We ran PBEsol on GaAl4P5 in Imm2 and found that its volume is 20.4 Å³ per atom. We ran r2SCAN on zinc-blende HgTe and found that its volume is 35.5 Å³ per atom. In experiments on HgTe (F-43m), the volume is 34.01 Å³/atom (diffraction). When Sn2Sb2Se2Te3 in Cm is calculated with SevenNet-0 (machine-learned potential), the volume is 33.1 Å³ per atom. When PtNiSi2 in Pmn2_1 is calculated with r2SCAN, the volume is 13.6 Å³ per atom. When ScGaS3 in R3c is calculated with PBE, the volume is 20.4 Å³ per atom. We ran MACE-MPA-0 (machine-learned potential) on monoclinic Cr3Se4 in C2/m and found that its volume is 20.2 Å³ per atom. We ran PBEsol on RuCoGeSi in P21 and found that its volume is 12.5 Å³ per atom. When GeSb2Se2Te2 in F222 is calculated with PBE, the volume is 30.0 Å³ per atom. We ran MACE-MPA-0+D3(BJ) (machine-learned potential) on CsICl2 in R-3m and found that its volume is 35.7 Å³ per atom. Measurements on CsICl2 (R-3m) find a volume of 35.27 Å³/atom (diffraction). We ran GFN1-xTB (tight binding) on Si4GeC3 in Pm and found that its volume is 14.2 Å³ per atom. When Al2InGa3Sb6 in P31m is calculated with r2SCAN, the volume is 30.0 Å³ per atom. We ran r2SCAN+rVV10 on Pb2TeS in P4/mmm and found that its volume is 30.6 Å³ per atom. We ran MACE-MPA-0 (machine-learned potential) on Ge2COS in Cc and found that its volume is 17.8 Å³ per atom. We ran PET-OMat-S (machine-learned potential) on β-Si3N4 and found that its volume is 10.6 Å³ per atom. Experiment gives it a volume of 10.42 Å³/atom (diffraction). We ran PBE on antifluorite Li2Se and found that its volume is 18.1 Å³ per atom. In experiments on it, the volume is 18.05 Å³/atom (diffraction). When BaSrH3NSe6 in P-62c is calculated with PET-MAD-S 1.6+D3(BJ) (machine-learned potential), the volume is 22.6 Å³ per atom.